Computed values

As measured, Ge (Fd-3m) has a shear modulus of 52 GPa (300 K, sqrt(C44(C11-C12)/2) from single-crystal constants), a Young's modulus of 132 GPa, a Poisson's ratio of 0.273 (300 K), a C11 of 129.8 GPa (single crystal, 298 K) and a C12 of 48 GPa (single crystal, 300 K). GGA-PBE gives alpha-germanium an aggregate shear modulus of 45.4 GPa, a polycrystalline elastic modulus E of 109 GPa, an aggregate Poisson's ratio of 0.194, an elastic modulus C$_{11}$ of 104 GPa, an elastic modulus C$_{12}$ of 36.7 GPa and an elastic modulus C$_{13}$ of 36.7 GPa.
rVV10 predicts that hydroxyl topaz (Al$_2$SiO$_4$(OH)$_2$) (Pnma) has an aggregate shear modulus of 101 GPa, a polycrystalline elastic modulus E of 247 GPa, an aggregate Poisson's ratio of 0.227, an elastic modulus C$_{11}$ of 324 GPa, an elastic modulus C$_{12}$ of 78.7 GPa and an elastic modulus C$_{13}$ of 113 GPa.
AM05 predicts that orthorhombic lanthanum gallate (Pnma) has an aggregate shear modulus of 81.1 GPa, a polycrystalline elastic modulus E of 210 GPa, an aggregate Poisson's ratio of 0.293, an elastic modulus C$_{11}$ of 249 GPa, an elastic modulus C$_{12}$ of 106 GPa and an elastic modulus C$_{13}$ of 113 GPa.
Measurements on LiIn (Fd-3m) find a C11 of 55.89 GPa (single crystal, 293 K, ultrasonic) and a C12 of 41.69 GPa (single crystal, 293 K, ultrasonic). vdW-DF3-opt2 gives LiIn (Fd$\bar{3}$m) an aggregate shear modulus of 9.77 GPa, a polycrystalline elastic modulus E of 26.8 GPa, an aggregate Poisson's ratio of 0.373, an elastic modulus C$_{11}$ of 37.0 GPa, an elastic modulus C$_{12}$ of 34.5 GPa and an elastic modulus C$_{13}$ of 34.5 GPa.
optB86b-vdW predicts that SrIn$_2$As$_2$ (P6$_3$/mmc) has an aggregate shear modulus of 29.1 GPa, a polycrystalline elastic modulus E of 72.3 GPa, an aggregate Poisson's ratio of 0.244, an elastic modulus C$_{11}$ of 87.8 GPa, an elastic modulus C$_{12}$ of 25.9 GPa and an elastic modulus C$_{13}$ of 27.5 GPa.
In experiments on ZnS (P63mc), the shear modulus is 33.3 GPa (single crystal), the Young's modulus is 87.3 GPa (single crystal), the Poisson's ratio is 0.31 (single crystal), the C11 is 124 GPa (wurtzite (2H), single crystal, 298 K), the C12 is 66.3 GPa and the C13 is 50.9 GPa. r2SCAN+rVV10 predicts that wurtzite zinc sulfide has an aggregate shear modulus of 34.8 GPa, a polycrystalline elastic modulus E of 91.3 GPa, an aggregate Poisson's ratio of 0.312, an elastic modulus C$_{11}$ of 130 GPa, an elastic modulus C$_{12}$ of 62.0 GPa and an elastic modulus C$_{13}$ of 47.6 GPa.
When ErVO4 (I41/amd) is measured, the C11 is 256.6 GPa (Brillouin scattering), the C12 is 53 GPa (Brillouin scattering) and the C13 is 79 GPa (Brillouin scattering). HSE06+D3 gives erbium orthovanadate (I4$_1$/amd) an aggregate shear modulus of 58.9 GPa, a polycrystalline elastic modulus E of 157 GPa, an aggregate Poisson's ratio of 0.332, an elastic modulus C$_{11}$ of 286 GPa, an elastic modulus C$_{12}$ of 56.4 GPa and an elastic modulus C$_{13}$ of 95.7 GPa.
r²SCAN predicts that ZrSiS (P4/nmm) has an aggregate shear modulus of 94.6 GPa, a polycrystalline elastic modulus E of 230 GPa, an elastic modulus C$_{11}$ of 273 GPa, an elastic modulus C$_{12}$ of 70.9 GPa, an elastic modulus C$_{13}$ of 80.4 GPa and an elastic modulus C$_{33}$ of 202 GPa.
r2SCAN0 gives cubic rubidium borohydride (F$\bar{4}$3m) an aggregate shear modulus of 8.71 GPa, a polycrystalline elastic modulus E of 21.7 GPa, an aggregate Poisson's ratio of 0.246, an elastic modulus C$_{11}$ of 34.5 GPa, an elastic modulus C$_{12}$ of 4.2 GPa and an elastic modulus C$_{13}$ of 4.2 GPa.
When Tl (P63/mmc) is measured, the shear modulus is 2.67 GPa, the Young's modulus is 7.9 GPa (hcp, 298 K), the Poisson's ratio is 0.45 (polycrystal, 295 K), the C11 is 40.8 GPa (single crystal, 300 K, ultrasonic pulse-echo), the C12 is 35.4 GPa (single crystal, 300 K, ultrasonic pulse-echo) and the C13 is 29 GPa (single crystal, 300 K, ultrasonic pulse-echo). B3LYP predicts that hexagonal close-packed thallium has an aggregate shear modulus of 5.48 GPa, a polycrystalline elastic modulus E of 15.2 GPa, an aggregate Poisson's ratio of 0.390, an elastic modulus C$_{11}$ of 27.7 GPa, an elastic modulus C$_{12}$ of 20.3 GPa and an elastic modulus C$_{13}$ of 17.5 GPa.
As measured, Si (Fd-3m) has a shear modulus of 64.1 GPa, a Young's modulus of 169 GPa (along cantilever length), a Poisson's ratio of 0.28 (diamond cubic, 300 K, (100) orientation), a C11 of 165 GPa (diamond, single crystal), a C12 of 64 GPa (cubic, single crystal, 298 K) and a C13 of 63.9 GPa (single crystal, literature standard; sample axes, axes 1 and 2 not cube axes). r2SCANh gives diamond cubic Si (Fd-3m) an aggregate shear modulus of 70.2 GPa, a polycrystalline elastic modulus E of 170 GPa, an aggregate Poisson's ratio of 0.213, an elastic modulus C$_{11}$ of 171 GPa, an elastic modulus C$_{12}$ of 62.6 GPa and an elastic modulus C$_{13}$ of 62.6 GPa.
When CoPt3 (Pm-3m) is measured, the C11 is 297 GPa (L12 ordered (Cu3Au type), single crystal, 300 K, inelastic neutron scattering). r2SCAN+D3 predicts that L12-ordered CoPt$_3$ has an aggregate shear modulus of 102 GPa, a polycrystalline elastic modulus E of 271 GPa, an aggregate Poisson's ratio of 0.323, an elastic modulus C$_{11}$ of 355 GPa, an elastic modulus C$_{12}$ of 204 GPa and an elastic modulus C$_{13}$ of 204 GPa.
optB88-vdW gives alunite (KAl$_3$(SO$_4$)$_2$(OH)$_6$) an aggregate shear modulus of 53.6 GPa, a polycrystalline elastic modulus E of 127 GPa, an aggregate Poisson's ratio of 0.184, an elastic modulus C$_{11}$ of 188 GPa, an elastic modulus C$_{12}$ of 48.9 GPa and an elastic modulus C$_{13}$ of 28.5 GPa.
Measurements on CuGaTe2 (I-42d) find a Young's modulus of 60.4 GPa (chalcopyrite, ultrasound). optB88-vdW predicts that chalcopyrite copper gallium telluride (I$\bar{4}$2d) has an aggregate shear modulus of 23.5 GPa, a polycrystalline elastic modulus E of 60.6 GPa, an aggregate Poisson's ratio of 0.291, an elastic modulus C$_{11}$ of 68.7 GPa, an elastic modulus C$_{12}$ of 39.0 GPa and an elastic modulus C$_{13}$ of 38.3 GPa.
HSE gives anti-NiAs-type chromium monohydride an aggregate shear modulus of 71.7 GPa, a polycrystalline elastic modulus E of 172 GPa, an aggregate Poisson's ratio of 0.202, an elastic modulus C$_{11}$ of 212 GPa, an elastic modulus C$_{12}$ of 53.1 GPa and an elastic modulus C$_{13}$ of 44.1 GPa.
Experimentally, InAs (F-43m) has a shear modulus of 30.5 GPa (isotropic average), a Young's modulus of 74 GPa, a Poisson's ratio of 0.282 (isotropic average of measured elastic constants), a C11 of 83.3 GPa and a C12 of 45.26 GPa (zincblende, 298 K, n-type, ultrasound). vdW-DF3-opt2 gives zincblende indium arsenide (F$\bar{4}$3m) an aggregate shear modulus of 25.1 GPa, a polycrystalline elastic modulus E of 64.8 GPa, an aggregate Poisson's ratio of 0.290, an elastic modulus C$_{11}$ of 73.2 GPa, an elastic modulus C$_{12}$ of 40.7 GPa and an elastic modulus C$_{13}$ of 40.7 GPa.
As measured, NdB6 (Pm-3m) has a C11 of 469 GPa (single crystal, 200 K, ultrasonic) and a C12 of 73 GPa (single crystal, 200 K, ultrasonic). BEEF-vdW gives neodymium hexaboride (Pm$\bar{3}$m) an aggregate shear modulus of 108 GPa, a polycrystalline elastic modulus E of 269 GPa, an aggregate Poisson's ratio of 0.245, an elastic modulus C$_{11}$ of 461 GPa, an elastic modulus C$_{12}$ of 32.5 GPa and an elastic modulus C$_{13}$ of 32.5 GPa.
Experimentally, CaMoO4 (I41/a) has a shear modulus of 40 GPa, a Young's modulus of 103 GPa, a Poisson's ratio of 0.29, a C11 of 144 GPa (single crystal, 293 K), a C12 of 64.8 GPa (single crystal, 293 K) and a C13 of 44.8 GPa (single crystal, 293 K). rev-vdW-DF2 gives scheelite-type calcium molybdate (I4$_1$/a) an aggregate shear modulus of 38.5 GPa, a polycrystalline elastic modulus E of 99.8 GPa, an aggregate Poisson's ratio of 0.295, an elastic modulus C$_{11}$ of 145 GPa, an elastic modulus C$_{12}$ of 62.4 GPa and an elastic modulus C$_{13}$ of 48.5 GPa.
When Ti2SnC (P63/mmc) is measured, the shear modulus is 83.9 GPa, the Young's modulus is 207.4 GPa and the Poisson's ratio is 0.24. HSEsol predicts that titanium tin carbide MAX phase has an aggregate shear modulus of 109 GPa, a polycrystalline elastic modulus E of 267 GPa, an aggregate Poisson's ratio of 0.218, an elastic modulus C$_{11}$ of 306 GPa, an elastic modulus C$_{12}$ of 97.2 GPa and an elastic modulus C$_{13}$ of 77.5 GPa.
optB88-vdW predicts that α-NiS (P63/mmc) has an aggregate shear modulus of 15.5 GPa, a polycrystalline elastic modulus E of 44.7 GPa, an aggregate Poisson's ratio of 0.445, an elastic modulus C$_{11}$ of 171 GPa, an elastic modulus C$_{12}$ of 138 GPa and an elastic modulus C$_{13}$ of 98.7 GPa.
As measured, Be2SiO4 (R-3) has a shear modulus of 98.9 GPa (phenacite, single crystal, 298 K, isotropic average), a C11 of 341.9 GPa, a C12 of 148 GPa and a C13 of 136 GPa. r²SCAN predicts that beryllium silicate (R$\bar{3}$) has an aggregate shear modulus of 104 GPa, a polycrystalline elastic modulus E of 264 GPa, an aggregate Poisson's ratio of 0.269, an elastic modulus C$_{11}$ of 334 GPa, an elastic modulus C$_{12}$ of 140 GPa and an elastic modulus C$_{13}$ of 91.0 GPa.
Experimentally, YNi2B2C (I4/mmm) has a C11 of 284 GPa (300 K, time of flight), a C12 of 143.9 GPa (77 K, ultrasonic phase method) and a C13 of 125 GPa (300 K, ultrasound). GGA-PBE gives yttrium nickel borocarbide (I4/mmm) an aggregate shear modulus of 75.0 GPa, a polycrystalline elastic modulus E of 198 GPa, an aggregate Poisson's ratio of 0.320, an elastic modulus C$_{11}$ of 280 GPa, an elastic modulus C$_{12}$ of 136 GPa and an elastic modulus C$_{13}$ of 138 GPa.
As measured, TiFe (Pm-3m) has a C11 of 310 GPa (B2 (CsCl type), ultrasonic resonance and velocity) and a C12 of 86 GPa (B2 (CsCl type), ultrasonic resonance and velocity). revTPSS predicts that CsCl-type TiFe has an aggregate shear modulus of 116 GPa, a polycrystalline elastic modulus E of 295 GPa, an aggregate Poisson's ratio of 0.269, an elastic modulus C$_{11}$ of 427 GPa, an elastic modulus C$_{12}$ of 105 GPa and an elastic modulus C$_{13}$ of 105 GPa.
Experimentally, NaCl (Fm-3m) has a shear modulus of 14.76 GPa (rock salt, 300 K, Hill average from single-crystal constants, ultrasonic pulse), a Young's modulus of 39 GPa, a Poisson's ratio of 0.24 (Voigt average from experimental elastic constants), a C11 of 49 GPa (NaCl structure, 298 K, adiabatic) and a C12 of 12.6 GPa (NaCl structure, 298 K, adiabatic). HSEsol gives rocksalt sodium chloride an aggregate shear modulus of 16.1 GPa, a polycrystalline elastic modulus E of 40.3 GPa, an aggregate Poisson's ratio of 0.249, an elastic modulus C$_{11}$ of 56.8 GPa, an elastic modulus C$_{12}$ of 11.8 GPa and an elastic modulus C$_{13}$ of 11.8 GPa.
Measurements on CuAl2 (I4/mcm) find a shear modulus of 41.4 GPa (4.2 K, ultrasonic pulse-echo), a Young's modulus of 109.9 GPa (theta phase, 4.2 K, pulse-echo-overlap ultrasound) and a Poisson's ratio of 0.34 (4.2 K, ultrasonic pulse-echo). GGA-PBEsol gives C16 copper dialuminide an aggregate shear modulus of 43.8 GPa, a polycrystalline elastic modulus E of 116 GPa, an aggregate Poisson's ratio of 0.324, an elastic modulus C$_{11}$ of 189 GPa, an elastic modulus C$_{12}$ of 77.4 GPa and an elastic modulus C$_{13}$ of 65.2 GPa.
Experimentally, LaAl2 (Fd-3m) has a C11 of 144 GPa. B3LYP predicts that cubic Laves phase LaAl2 (Fd-3m) has an aggregate shear modulus of 39.8 GPa, a polycrystalline elastic modulus E of 98.8 GPa, an aggregate Poisson's ratio of 0.241, an elastic modulus C$_{11}$ of 133 GPa, an elastic modulus C$_{12}$ of 28.8 GPa and an elastic modulus C$_{13}$ of 28.8 GPa.
As measured, Mo3Si (Pm-3n) has a Young's modulus of 304.11 GPa and a C11 of 505 GPa (single crystal, nanoindentation). PBE0 gives A15 trimolybdenum silicide an aggregate shear modulus of 153 GPa, a polycrystalline elastic modulus E of 388 GPa, an aggregate Poisson's ratio of 0.268, an elastic modulus C$_{11}$ of 534 GPa, an elastic modulus C$_{12}$ of 152 GPa and an elastic modulus C$_{13}$ of 152 GPa.
rev-vdW-DF2 gives hauerite (manganese disulfide) an aggregate shear modulus of 105 GPa, a polycrystalline elastic modulus E of 254 GPa, an aggregate Poisson's ratio of 0.211, an elastic modulus C$_{11}$ of 357 GPa, an elastic modulus C$_{12}$ of 41.0 GPa and an elastic modulus C$_{13}$ of 41.0 GPa.
As measured, K2SO4 (Pnma) has a shear modulus of 17.4 GPa, a Young's modulus of 44.1 GPa and a Poisson's ratio of 0.27. revPBE+D3 gives potassium sulfate (Pnma) an aggregate shear modulus of 16.5 GPa, a polycrystalline elastic modulus E of 41.8 GPa, an aggregate Poisson's ratio of 0.264, an elastic modulus C$_{11}$ of 54.5 GPa, an elastic modulus C$_{12}$ of 19.0 GPa and an elastic modulus C$_{13}$ of 17.7 GPa.
Experiment gives Mo2N (fcc, Fm-3m) a Young's modulus of 401 GPa (film, nanoindentation). HSE06+D3 gives tetragonal dimolybdenum nitride an aggregate shear modulus of 121 GPa, a polycrystalline elastic modulus E of 327 GPa, an aggregate Poisson's ratio of 0.352, an elastic modulus C$_{11}$ of 687 GPa, an elastic modulus C$_{12}$ of 168 GPa and an elastic modulus C$_{13}$ of 279 GPa.
In experiments on NaClO3 (P213), the shear modulus is 13.8 GPa (cubic, 298 K, Hill average of single-crystal constants, ultrasonic pulse), the Poisson's ratio is 0.271 (cubic, 298 K, Hill average of single-crystal constants, ultrasonic pulse), the C11 is 50.9 GPa (cubic, single crystal) and the C12 is 13.9 GPa (single crystal, 299 K). LAK predicts that cubic sodium chlorate has an aggregate shear modulus of 19.1 GPa, a polycrystalline elastic modulus E of 49.2 GPa, an aggregate Poisson's ratio of 0.289, an elastic modulus C$_{11}$ of 74.0 GPa, an elastic modulus C$_{12}$ of 21.3 GPa and an elastic modulus C$_{13}$ of 21.3 GPa.
In experiments on CeO2 (Fm-3m), the shear modulus is 82.7 GPa (cubic fluorite, ceramic, ultrasonic shear sound speed and XRD density), the Young's modulus is 200 GPa (ceramic, 297 K), the Poisson's ratio is 0.3 (fluorite), the C11 is 403 GPa (fluorite, single crystal, 298 K) and the C12 is 105 GPa (fluorite, single crystal, 298 K). r²SCAN predicts that cubic ceria has an aggregate shear modulus of 78.2 GPa, a polycrystalline elastic modulus E of 206 GPa, an aggregate Poisson's ratio of 0.320, an elastic modulus C$_{11}$ of 364 GPa, an elastic modulus C$_{12}$ of 106 GPa and an elastic modulus C$_{13}$ of 106 GPa.